| Formula | Space group | System | Theory | Remark | Result | observed |
|---|---|---|---|---|---|---|
| Sn2SiGeO8 | Immm | - | rigid-ion Morse (force field) | - | Hill shear modulus 129.4 GPa; aggregate Young's modulus Y (VRH) 331.9 GPa; highest phonon frequency at q = 0 for the cell used in the calculation 939.5 cm⁻¹; SnGeO4–SnSiO4 mixing energy (Cmmm endmembers as reference) 7.380 meV atom⁻¹; Poisson's ratio (Voigt–Reuss–Hill average) 0.282; isotropic aggregate V_P 8.272 km/s | - |
| Sn4C3Ge | P3m1, No. 156 | (11-20) facet, slab thickness = 9.4 Å | PBE | - | surface energy per unit area 0.79 J/m2 | - |
| Ga4AlAs5 | Cm | - | vdW-DF | - | conduction-band effective mass 0.03 m_e | - |
| ordered CsCl0.5I0.5 | R-3m, No. 166 | - | LDA | - | volume 44.6 Å³/atom | - |
| Ge2NBr | Pmn2_1, No. 31 | sheet, 2L | HSE06@PBE | - | valence band maximum below the vacuum level 5.48 eV | - |
| hexagonal LiZnSb | P63mc | - | HSE06@PBE | - | computed minimum direct band gap 0.941 eV | - |
| L10 PtPd | P4/mmm | Pb substituting for Pt, under -0.5% of biaxial strain in the (001) plane, 25% Pb | PBE | doubtful | electronic density of states near the Fermi level (within about 0.4 eV) 0.976 states/eV per atom | - |
| PdNiSi2 | Pmn2_1, No. 31 | (010) facet, slab thickness = 10.7 Å | r²SCAN | - | surface energy per unit area 1.78 J/m2 | - |
| SnBiSbTe4 | R3m | sheet, 1 layer | HSE06 | - | computed electronic band gap 0.91 eV | - |
| Si5CGe4 | R3m, No. 160 | - | PBEsol | - | electronic density of states near the Fermi level (within about 0.2 eV) 0.099 states/eV per atom | - |
| SnMgO2 | - | sheet | r²SCAN | doubtful | electron affinity (EA) 2.93 eV | - |
| Cu4BiAsP2S4 | Pm, No. 6 | - | PBE | doubtful: it includes the strain energy of another functional's geometry | Cu4BiAs3S4–Cu4BiP3S4 mixing energy (Pm endmembers as reference) 3.093 meV atom⁻¹ | - |
| AuTl2 | I4/mcm, No. 140 | neutral C in an interstitial position, 24-atom supercell | PBEsol | - | electronic density of states near the Fermi level (within about 0.4 eV) 0.395 states/eV per atom | - |
| ReSTe | P6_3mc, No. 186 | sheet, 1-layer | PBE+D3(BJ) | - | average distance from each atom to its closest neighbor 2.509 Å; out-of-plane distance between the outermost atoms 3.570 Å; a 3.210 Å | - |
| Mg2Ni | I4/mcm | (101) surface, 4.0 Å film | LDA | - | vacuum work function 3.73 eV | - |
| ordered Ga0.8Al0.2Sb | Cm, No. 8 | - | PBE | - | a 7.623 Å; b lattice parameter 4.401 Å; c 18.12 Å | - |
| Ga2AlAsSb2 | P3m1 | neutral Al-on-As antisite, 24-atom cell | r²SCAN | - | mean radial displacement of the defect's first coordination shell (positive outward) -0.004 Å; maximum change in position of a host atom 0.074 Å | - |
| ordered Ga0.5Al0.5P | R3m, No. 160 | Al-site Hg (site 2 of 2), 1 out of 8 | r²SCAN | - | a 3.867 Å; c 38.17 Å; average of the 4 shortest interatomic distances from the doping site 2.517 Å; change in cell volume per atom 1.228 % | - |
| BiTeCl | P6_3mc, No. 186 | sheet, 4L | PBE+D3(BJ) | doubtful | vacuum work function 6.84 eV | BiTeCl (P63mc): work function 4.5 eV ((001) face, 300 K, secondary photoelectron cutoff) |
| Al | - | - | LAK | - | volume 15.9 Å³/atom | volume 16.41 Å³/atom (diffraction) |
| CoNiSi2 | Pmc21 | (010) surface, 5.8 Å film | LDA | - | electronic density of states near the Fermi level (within about 0.2 eV) 0.782 states/eV per atom | - |
| ZnSiN2 | P3m1, No. 156 | neutral N monovacancy (next to 1 Si), 36-atom cell, μ_i = μ_i(pure element) | PBE+D3(BJ) | doubtful: it includes the strain energy of another functional's geometry | defect formation enthalpy ΔH_f 2.20 eV | - |
| RuCuAl4 | P4/nmm, No. 129 | - | PBE | - | electronic density of states near the Fermi level (within about 0.4 eV) 0.425 states/eV per atom | - |
| Nb2W3 | Fmmm, No. 69 | (010) facet, slab thickness = 4.5 Å | PBE | - | average distance from each atom to its closest neighbor 2.653 Å; slab thickness between the outermost nuclei 2.318 Å; shortest nearest-neighbor distance 2.554 Å | - |
| GaN | - | neutral N monovacancy, 36-atom cell, Ga-rich growth conditions | PET-OMat-S+D3(BJ) (machine-learned potential) | - | defect formation enthalpy ΔH_f 1.82 eV | - |
| La2YLuO6 | P3m1, No. 156 | - | PBE | - | volume 15.1 Å³/atom | - |
| α-quartz SiO2 | P3_221, No. 154 | (0001) facet, slab thickness = 5.5 Å | PET-MAD-S 1.6 (machine-learned potential) | - | surface energy per unit area 2.55 J/m2 | SiO2 (quartz, P3121): mean surface energy 0.78 J/m² (powder) |
| Ga4LuIn3O12 | R3, No. 146 | - | r²SCAN | - | conduction-band effective mass 0.25 m_e | - |
| Cd6S3SeTe2 | P3m1 | In substituting for Cd (site 6 of 6), 1 in 18 | revPBE | - | computed highest occupied to lowest unoccupied eigenvalue gap 0.000 eV | - |
| Ti2Ag | I4/mmm, No. 139 | (001) facet, slab thickness = 5.9 Å | PBE | - | surface energy per unit area 2.95 J/m2 | - |
| BaSrF4 | R-3m | (11-20) surface, 8.6 Å film | LDA (VWN) | - | computed minimum direct band gap 5.662 eV | - |
| Ta3Ge4Si2 | C222, No. 21 | (001) facet, slab thickness = 6.7 Å | PBE | - | electronic density of states near the Fermi level (within about 0.2 eV) 0.979 states/eV per atom | - |